Computed values

compound, space group, system, functional, remark, result, experiment
KLaCrO4 (potassium lanthanum chromium oxide), "Cmmm, No. 65", spin polarisation off, DFT (PBEsol), doubtful: it includes the strain energy of another functional's geometry, energy relative to the ferromagnetic start 353.8 meV per Cr atom, -
Ca2YCP, "P4/mmm, No. 123", -, r2SCAN meta-GGA, -, density of states within about 0.2 eV of the Fermi level 0.113 states/eV per atom, -
SrLuCuS3, Cmcm, -1.5% biaxial strain in the (001) plane, r2SCAN meta-GGA, -, longest distance from Sr to its first shell of neighbours 3.054 Å; strain normal to the (001) plane 0.760 %, -
In4AlN2As3, "C2, No. 5", -, DFT (PBEsol), -, lowest optical phonon at the zone centre (negative if imaginary) 65.68 cm⁻¹, -
SnC (tin carbide), "R3m, No. 160", biaxially strained by +0.75% in the (0001) plane, DFT (PBE), -, strain normal to the (0001) plane -0.251 %, -
CSi2O6, "C222, No. 21", -, mBJ, -, electron effective mass 0.60 m_e, -
PbCdSSe, "R3m, No. 160", -, DFT (PBE), -, electron effective mass 0.22 m_e, -
SiGe, "P-3m1, No. 164", biaxially strained by +0.8% in the (11-20) plane, PET-OMat-S (machine-learned potential), without LO-TO splitting, highest zone-center phonon 467 cm-1, "Si0.5Ge0.5 (diamond-type random alloy, Fd-3m): highest zone-centre phonon = 490 cm⁻¹ (film, 300 K, Raman scattering)"
PdTeSe, P3m1, -, r2SCAN meta-GGA, -, calculated band gap 0.00 eV, -
HgMnTe2 (mercury manganese telluride), "R3m, No. 160", fixed CdMnTe2 cell, DFT (PBE), doubtful: the smearing may have much effect on the result, magnetic moment 1.25 μB/atom, -
fcc Ti, -, -, PW91, -, bulk modulus 108 GPa, "Ti (P63/mmc): bulk modulus = 106.4 GPa (polycrystal, 293 K, resonant ultrasound spectroscopy)"
TaNbS5 (tantalum niobium sulfide), "Cmcm, No. 63", -, vdW-DF-cx, -, volume 33.5 Å³/atom, -
W3MoGeSi7, "Cm, No. 8", -, r2SCAN meta-GGA, -, volume 13.6 Å³/atom, -
Hf5TaN6, Amm2, -, DFT-LDA, doubtful: it includes the strain energy of another functional's geometry, formation energy -2.25 eV/atom, -
Re2SSe3, "Cm, No. 8", -, r2SCAN meta-GGA, -, density of states within about 0.2 eV of the Fermi level 0.351 states/eV per atom, -
Ga2AlNAs2, P3m1, "+1.5% biaxial strain in the (0001) plane, other dimensions held", DFT (PBEsol), -, calculated band gap 0.00 eV, -
Hg4SSe2Te, P3m1, -, DFT (PBEsol), -, lowest optical phonon at the zone centre (negative if imaginary) 16.23 cm⁻¹, -
Sr3HfTi2O9 (strontium hafnium titanium oxide), "P4/mmm, No. 123", biaxially strained by +1.6% in the (110) plane, DFT (PBEsol), -, "energy relative to the unstrained cell 6.619 meV/atom; mean in-plane stress, positive in tension 5.403 GPa", -
TaNbP2 (tantalum niobium phosphide), "Imm2, No. 44", biaxially strained by -0.8% in the (001) plane, DFT (PBE), without LO-TO splitting, highest zone-center phonon 394 cm-1, -
Al3GaSb4, P-43m, +2% biaxial strain in the (001) plane, DFT (PBE), -, calculated band gap 0.21 eV, -
Cd2ZnS2Se, "P3m1, No. 156", "ε_[11-20] = +1.2%, uniaxial", DFT (PBE), -, "energy relative to the unstrained cell 0.520 meV/atom; uniaxial stress, positive in tension 0.652 GPa", -
HfPtSe4 (hafnium platinum selenide), "P2/m, No. 10", biaxially strained by +1.6% in the (100) plane, PBE+D3(BJ), -, lattice constant a 5.789 Å; lattice constant b 3.802 Å; lattice constant c 6.207 Å; density 8.384 g/cm³; mean distance to the nearest neighbour 2.581 Å; shortest distance from Pt to its first shell of neighbours 2.553 Å, -
CuZn2O3, R3, at 5 GPa, DFT (PBEsol), -, largest spin moment on one atom 0.465 μB, -
LaAgO2 (lanthanum silver oxide), "P63/mmc, No. 194", -, DFT-LDA, -, volume 18.7 Å³/atom, -
Cs2TeSe2, "Cmc21, No. 36", "+1.6% strain along [010], no Poisson relaxation", PW91, -, calculated smallest direct gap 0.870 eV, -
ZrSn2PtSe8 (zirconium tin platinum selenide), -, atomically thin sheet, DFT (PBEsol), -, ionization potential 5.71 eV, -
BaCa4Si3, P4/mmm, -, SevenNet-l3i5 (machine-learned potential), -, lowest optical phonon at the zone centre (negative if imaginary) 49.76 cm⁻¹, -
BaSrZrTiO6, "Pmm2, No. 25", "ε_[001] = +1.5%, uniaxial", vdW-DF-C09, -, "energy relative to the unstrained cell 1.754 meV/atom; uniaxial stress, positive in tension 2.718 GPa", -
CdHgCa2S4 (cadmium mercury calcium sulfide), "P3m1, No. 156", -, r2SCAN meta-GGA, without LO-TO splitting, highest zone-center phonon 329 cm-1, -
Ag-Cu-In compound Ag3Cu2In, "P-6m2, No. 187", biaxially strained by +1.5% in the (0001) plane, DFT (PBE), doubtful, density of states within about 0.2 eV of the Fermi level 0.268 states/eV per atom; energy relative to the unstrained cell 3.376 meV/atom, -
CoGe2 (cobalt germanide), "Cmce, No. 64", -, DFT (PBEsol), -, volume 14.1 Å³/atom, -
BaMn3Cr4O12 (barium manganese chromium oxide), "Im-3, No. 204", -, PBE+U, -, volume 10.8 Å³/atom, -